When HfTiO4 (orthorhombic, Pbcn) is measured, the optical gap is 3.42 eV (film, as deposited, indirect allowed transition, XPS Hf:Ti 0.48:0.52, optical absorption). At the HSEsol level, the (100) surface of HfTiO4 [I-4m2] (7.7 Å film) shows a calculated band gap of 4.70 eV. In experiments on SnS2 (P63mc), the band gap is 2.22 eV (4-layer polytype, optical absorption). According to GLLB-SC, 4H-SnS2 has a calculated band gap of 2.08 eV. Experiment gives PbO (phase not stated) a band gap of 2.8 eV. At the HSE06@PBE level, PbO [Pmn21] shows a calculated band gap of 2.59 eV. At the DFT (PBEsol) level, the (11-20) facet of Li-Ir compound LiIr [P-6m2] (7.9 Å film) shows a calculated band gap of 0.00 eV. According to PW91, a slab model of the (11-20) surface of Sb (about 9 Å thick, with Sn for the outermost Sb) has a calculated band gap of 0.00 eV. Experiment gives bulk SiO2 (phase not stated) a band gap of 9.0 eV (indirect). At the HSEsol level, the (110) facet of β-cristobalite SiO2 [I-42d] (5.3 Å film) shows a calculated band gap of 5.94 eV. According to r2SCAN meta-GGA, the (11-20) facet of MgZnSSe [P3m1] (8.1 Å film) has a calculated band gap of 3.22 eV. At the DFT-LDA level, a 2D sheet of Hf3ZrSe7Te [Cm] (2 layers) shows a calculated band gap of 0.00 eV. At the r2SCAN meta-GGA level, the (100) facet of magnesium zinc oxide (Mg5Zn2O7) [C2/m] (9.4 Å film) shows a calculated band gap of 2.61 eV. Experimentally, bulk AlSb (sphalerite, F-43m) has a band gap of 1.6 eV (298 K). At the HSE06@PBE level, the (10-10) facet of wurtzite AlSb (3.8 Å film) shows a calculated band gap of 2.48 eV. Measurements on bulk SiC (3C) find a band gap of 2.3 eV (indirect; same value listed for 0 K and room temperature). At the HSE06 hybrid DFT level, the (11-20) facet of SiC [R-3m] (13.9 Å film) (remark: doubtful: the step to a band edge, which was taken from another method's bands, may not hold here) shows a calculated band gap of 0.21 eV. As measured, bulk Co (phase not stated) has a band gap of 0 eV (a metal, no gap). At the DFT (PBE) level, the (0001) facet of dhcp Co [P6_3/mmc] (6.0 Å film) shows a calculated band gap of 0.00 eV. According to DFT-LDA, Ag2MgGeTe4 [Ama2] has a calculated band gap of 0.00 eV. At the DFT-LDA level, zirconium tungsten carbide (ZrWC2) [P-6m2] shows a calculated band gap of 0.00 eV. At the r2SCAN meta-GGA level, the (010) facet of vanadium tungsten cobalt silicide (VWCo2Si2) [Pmc2_1] (20.4 Å film) shows a calculated band gap of 0.00 eV. In the lab, Sb2Te3 (rhombohedral, R-3m) shows a band gap of 0.3 eV. At the PBE+D3 level, Sb2Te3 [Pnma] shows a calculated band gap of 0.35 eV. In the lab, TiSi (Pnma) shows a band gap of 0 eV (metallic, no gap). According to AM05, titanium silicide (TiSi) [Cmmm] has a calculated band gap of 0.00 eV. According to SCAN, Fe2SbAsS2 [P-1] has a calculated band gap of 0.78 eV. At the r2SCAN meta-GGA level, the (100) facet of Ca4PSbO [I4mm] (11.3 Å film) shows a calculated band gap of 0.00 eV. According to HSE06 hybrid DFT, Pb4CdTe5 [I4/m] has a calculated band gap of 0.52 eV. According to DFT (PBEsol), the (001) facet of Mg-Pt-Al compound MgPt2Al [P2_1] (14.9 Å film) has a calculated band gap of 0.00 eV. At the DFT (PBEsol) level, the (11-20) facet of CdZnNF [P3m1] (8.5 Å film) shows a calculated band gap of 0.00 eV. At the DFT (PBE) level, lithium molybdenum aluminum oxide (Li3Mo2AlO6) [C2/m] shows a calculated band gap of 0.00 eV. At the PBE+D3(BJ) level, gallium aluminum arsenide (GaAl2As3) [Imm2] shows a calculated band gap of 1.17 eV.